DFT results

PET-OMat-S (machine-learned potential) predicts that Fe2Ni2PdPt3 (Pmmm, No. 47) has a formation enthalpy of -0.2 eV per atom.
GGA-PBEsol predicts that GaIn3 (Cmmm, No. 65) has a lowest optical phonon frequency at Γ (imaginary shown as negative) of 31.87 cm^-1.
Experimentally, ZrO2 (P21/c) has a bulk modulus of 159 GPa (powder, 298 K, synchrotron X-ray diffraction under hydrostatic pressure). WC predicts that ZrO2 (P42/nmc) has a bulk modulus K of 204 GPa.
As measured, unstrained CsBr (Pm-3m) has a band gap of 7.3 eV. GW (G0W0 from PBE) predicts that CsCl-type CsBr (Pm-3m) (+1.2% biaxial strain in the (110) plane) has a calculated E_g of 6.8 eV.
PBE+D3(BJ) predicts that VSe2 (P-3m1) has an average volume per atom of 19 Å³/atom.
GGA-PBE predicts that CdPbSSe (Pmm2, No. 25) has a mean density of states in a window of roughly ±0.2 eV centred on E_F of 0.049 states/eV per atom.
In experiments on MgTiO3 (R-3), the volume is 10.25 Å³/atom (diffraction). r2SCAN+D3(BJ) predicts that geikielite (magnesium metatitanate) has an average volume per atom of 10 Å³/atom.
PET-MAD-S 1.6 (machine-learned potential) predicts that Br2CsIPb (P4/mmm, No. 123) (uniaxial strain ∥ [110]: -1.6%) has an average volume per atom of 45 Å³/atom.
PBE0@PBE gives Hf5S7Se3 (P3m1, No. 156) a calculated E_g of 1.4 eV.
LDA predicts that GeSnTe2 (R-3m, No. 166) (+2.4% equibiaxial strain in (0001)) (remark: without LO-TO splitting) has an ω_max(Γ) of 141 cm^-1.
HSE06 gives ScAlSb2 (P3m1) a calculated E_g of 1.6 eV.
rev-vdW-DF2 gives FeTaS4 (P-6m2) (+3% biaxial strain in the (0001) plane) a total magnetic moment per atom of 0.2 μ_B/atom.
GGA-PBE gives Co2Ge3PrTb2 (Cmcm, No. 63) a unit-cell parameter a of 4.196 Å, a lattice constant b of 10.72 Å and a unit-cell parameter c of 14.20 Å.
In the lab, Cu (Fm-3m) shows a volume of 11.81 Å³/atom (diffraction). GGA-PBEsol gives fcc copper an average volume per atom of 11 Å³/atom.
PET-OMat-S (machine-learned potential) predicts that tetragonal PTO (+1% equibiaxial strain in (110)) (remark: doubtful: it relaxed to a cell whose proportions differ from the given one's by over 8%) has a strain energy of 1.344 meV per atom and a mean biaxial stress (tension positive) of 1.500 GPa.
GGA-PBE gives barium tetrafluorostannate (P2_1, No. 4) a m_e* of 0.97 m_e.
r2SCAN+rVV10 predicts that an ultrathin sheet of Ge4SeTe3 has a calculated E_g of 0.9 eV.
MACE-MPA-0 (machine-learned potential) gives Ir2Mn5Zn (Amm2, No. 38) an average volume per atom of 13 Å³/atom.
PET-MAD-S 1.6 (machine-learned potential) predicts that Cd4Mg2SeTe5 (Pmm2, No. 25) has an average volume per atom of 34 Å³/atom.
GGA-PBE predicts that AgAlCs2F6 (Fm-3m, No. 225) has an average ε_∞ of 2.557, a n_avg (long-wavelength limit, mean over directions) of 1.599 and a birefringence Δn (n_e − n_o) of 0.000.
LDA predicts that MgGeO3 (P4mm) has a m_e* of 0.25 m_e.
PBE+D3(BJ) gives Mo2S5Se3W2 (P3m1, No. 156) an average volume per atom of 18 Å³/atom.
In the lab, unstrained BiKMg (P4/nmm) shows a band gap of 0.02 eV (single crystal, 5.2 K, scanning tunnelling spectroscopy). r2SCAN0 predicts that BiKMg (P4/nmm, No. 129) (+0.75% shear, axes [100] and [001]) has a calculated E_g of 1.9 eV.
PET-OMat-S (machine-learned potential) predicts that AlO6Pb2V (P4/mmm, No. 123) (4 GPa) has an average volume per atom of 11 Å³/atom.
rev-vdW-DF2 predicts that MoPtS4 (P2/m, No. 10) (2 GPa) has a mean density of states in a window of roughly ±0.2 eV centred on E_F of 0.560 states/eV per atom.
LDA predicts that 1T-niobium ditelluride (P-3m1, No. 164) (remark: doubtful: it includes the strain energy of another functional's geometry) has a formation enthalpy of -0.4 eV per atom.
GGA-PBEsol predicts that C6Ta4VW (P3m1, No. 156) (-2.4% equibiaxial strain in (0001)) has a mean density of states in a window of roughly ±0.4 eV centred on E_F of 0.375 states/eV per atom.
optB86b-vdW predicts that NbS4V (P-6m2, No. 187) (-1.2% equibiaxial strain in (0001)) has a mean density of states in a window of roughly ±0.2 eV centred on E_F of 0.636 states/eV per atom, a degree of spin polarisation around E_F of -17.17 % and a largest local spin magnetic moment μ_spin of 0.884 μB.
In the lab, Si0.5Ge0.5 (alloy, amorphous) shows an optical gap of 1.43 eV (film, hydrogenated a-Si,Ge:H, about 50 at.% Ge, magnetron sputtered, Tauc plot). GW (G0W0 from PBEsol) predicts that GeSi (Pmm2, No. 25) (+2.4% equibiaxial strain in (001)) has a calculated E_g of 0.5 eV.
PBE0@PBE gives O6TeW (I4/m, No. 87) a calculated E_g of 3.4 eV.
SevenNet-l3i5 (machine-learned potential) predicts that Ag2GeO4Pb (P-3m1, No. 164) (2 GPa) has an average volume per atom of 15 Å³/atom.
r2SCAN+rVV10 gives ZrTe5 (Cmcm) an average volume per atom of 34 Å³/atom.